Simulation summary

Task: estimate the r²SCAN+rVV10 result for K2MnAsCl (space group P4/nmm).
Answer: conduction-band density of states effective mass 0.35 mₑ, smallest principal value of the conduction-band effective mass tensor 0.37 mₑ, largest principal value of the conduction-band effective mass tensor 0.38 mₑ, energy separation to the next conduction band at the CBM 0.60 eV, hole DOS mass 2.57 mₑ and hole effective mass in the lightest direction 0.53 mₑ

Task: estimate the r²SCAN+D4 result for IrTe6Br3 (space group R-3c).
Answer: conduction-band density of states effective mass 1.12 mₑ, smallest splitting between the lowest and next conduction bands near the conduction band minimum 0.07 eV, smallest principal value of the conduction-band effective mass tensor 0.25 mₑ, largest principal value of the conduction-band effective mass tensor 0.81 mₑ, energy separation to the next conduction band at the CBM 0.45 eV and hole DOS mass 1.69 mₑ

Task: estimate the r²SCAN+rVV10 result for Re3Se4Cl (space group P-1).
Answer: conduction-band density of states effective mass 1.94 mₑ, smallest principal value of the conduction-band effective mass tensor 1.17 mₑ, largest principal value of the conduction-band effective mass tensor 5.66 mₑ, energy separation to the next conduction band at the CBM 0.60 eV, hole DOS mass 1.28 mₑ and hole effective mass in the lightest direction 0.59 mₑ

Q: What does r²SCAN+D4 give for NeAs2 (space group P63/mmc)?
A: The conduction-band density of states effective mass is 1.88 mₑ, the smallest splitting between the lowest and next conduction bands near the conduction band minimum is 0.00 eV, the smallest principal value of the conduction-band effective mass tensor is 0.23 mₑ, the largest principal value of the conduction-band effective mass tensor is 3.00 mₑ, the energy separation to the next conduction band at the CBM is 0.13 eV and the hole DOS mass is 2.15 mₑ.

Task: estimate the r²SCAN+rVV10 result for delta-gallium monoselenide.
Answer: conduction-band density of states effective mass 0.40 mₑ, smallest principal value of the conduction-band effective mass tensor 0.28 mₑ, largest principal value of the conduction-band effective mass tensor 0.32 mₑ, energy separation to the next conduction band at the CBM 0.52 eV, hole DOS mass 0.74 mₑ and hole effective mass in the lightest direction 0.15 mₑ
As measured, GaSe (P63mc) has a hole mass of 1.17 m_e (film, 3 layers, in the basal plane, room-temperature ARPES). As measured, GaSe (phase not stated) has an electron mass of 0.17 m_e (in the basal plane, direct-gap conduction band minimum).

Task: estimate the DFT (r2SCAN) result for ordered Sr0.5Ca0.5PbS2 (space group P4mm).
Answer: conduction-band density of states effective mass 1.14 mₑ, smallest principal value of the conduction-band effective mass tensor 0.21 mₑ, largest principal value of the conduction-band effective mass tensor 10.04 mₑ, energy separation to the next conduction band at the CBM 0.08 eV, hole DOS mass 1.26 mₑ and hole effective mass in the lightest direction 0.22 mₑ

Task: estimate the DFT (r2SCAN) result for barium monosulfide (space group P63/mmc).
Answer: conduction-band density of states effective mass 1.23 mₑ, smallest principal value of the conduction-band effective mass tensor 0.46 mₑ, largest principal value of the conduction-band effective mass tensor 0.58 mₑ, energy separation to the next conduction band at the CBM 0.53 eV, hole DOS mass 0.96 mₑ and hole effective mass in the lightest direction 0.47 mₑ

Task: estimate the r²SCAN+rVV10 result for YInSe2 (space group R-3m).
Answer: conduction-band density of states effective mass 3.12 mₑ, smallest principal value of the conduction-band effective mass tensor 0.50 mₑ, largest principal value of the conduction-band effective mass tensor 6.42 mₑ, energy separation to the next conduction band at the CBM 0.11 eV, hole DOS mass 0.26 mₑ and hole effective mass in the lightest direction 0.13 mₑ

Q: What does DFT (r2SCAN) give for Al2TeO6 (space group P42/mnm)?
A: The conduction-band density of states effective mass is 0.46 mₑ, the smallest principal value of the conduction-band effective mass tensor is 0.47 mₑ, the largest principal value of the conduction-band effective mass tensor is 0.48 mₑ, the energy separation to the next conduction band at the CBM is 0.86 eV, the hole DOS mass is 1.36 mₑ and the hole effective mass in the lightest direction is 1.24 mₑ.

Task: estimate the DFT (r2SCAN) result for FeAuSe2 (space group I-42d).
Answer: conduction-band density of states effective mass 1.80 mₑ, smallest principal value of the conduction-band effective mass tensor 0.95 mₑ, largest principal value of the conduction-band effective mass tensor 5.38 mₑ, energy separation to the next conduction band at the CBM 0.64 eV, hole DOS mass 1.65 mₑ and hole effective mass in the lightest direction 0.61 mₑ

Q: What does DFT (r2SCAN) give for La2ThO4Te (space group P4/mmm)?
A: The conduction-band density of states effective mass is 0.73 mₑ, the smallest principal value of the conduction-band effective mass tensor is 0.64 mₑ, the largest principal value of the conduction-band effective mass tensor is 1.22 mₑ, the energy separation to the next conduction band at the CBM is 0.34 eV, the hole DOS mass is 4.37 mₑ and the hole effective mass in the lightest direction is 0.45 mₑ.

Task: estimate the DFT (r2SCAN) result for LiBiOI2 (space group P4/nmm).
Answer: conduction-band density of states effective mass 0.58 mₑ, smallest principal value of the conduction-band effective mass tensor 0.21 mₑ, largest principal value of the conduction-band effective mass tensor 44.21 mₑ, energy separation to the next conduction band at the CBM 0.97 eV, hole DOS mass 5.43 mₑ and hole effective mass in the lightest direction 0.74 mₑ

Task: estimate the r²SCAN+D4 result for WMo2Se4S2 (space group P3m1).
Answer: conduction-band density of states effective mass 2.33 mₑ, smallest splitting between the lowest and next conduction bands near the conduction band minimum 0.01 eV, smallest principal value of the conduction-band effective mass tensor 0.53 mₑ, energy separation to the next conduction band at the CBM 0.01 eV, hole DOS mass 1.43 mₑ and minimum splitting between the top two valence bands near the VBM 0.37 eV

Task: estimate the DFT (r2SCAN) result for MgZrN2 (space group R-3m).
Answer: conduction-band density of states effective mass 1.01 mₑ, smallest principal value of the conduction-band effective mass tensor 0.38 mₑ, largest principal value of the conduction-band effective mass tensor 0.41 mₑ, energy separation to the next conduction band at the CBM 4.50 eV, hole DOS mass 2.92 mₑ and hole effective mass in the lightest direction 0.75 mₑ

Task: estimate the DFT (r2SCAN) result for brannerite-type zinc metavanadate.
Answer: conduction-band density of states effective mass 10.70 mₑ, smallest principal value of the conduction-band effective mass tensor 1.96 mₑ, largest principal value of the conduction-band effective mass tensor 12.96 mₑ, energy separation to the next conduction band at the CBM 0.25 eV, hole DOS mass 2.80 mₑ and hole effective mass in the lightest direction 0.98 mₑ

Task: estimate the r²SCAN+rVV10 result for InGa2Se2S (space group Cm).
Answer: conduction-band density of states effective mass 0.16 mₑ, smallest principal value of the conduction-band effective mass tensor 0.15 mₑ, largest principal value of the conduction-band effective mass tensor 0.17 mₑ, energy separation to the next conduction band at the CBM 0.76 eV, hole DOS mass 0.87 mₑ and hole effective mass in the lightest direction 0.16 mₑ